hybrid DFT (HSE06) run on SrCaAg₂AsP [P-3m1], +3% isotropic strain within the (0001) plane finished: volume = 23.9 Å³/atom
PET-OMat-S (machine-learned potential) run on cadmium(II) oxide [Fm-3m], -0.8% isotropic strain within the (001) plane finished: volume = 13.6 Å³/atom [measured: unstrained CdO (Fm-3m): volume = 12.95 Å³/atom (diffraction)]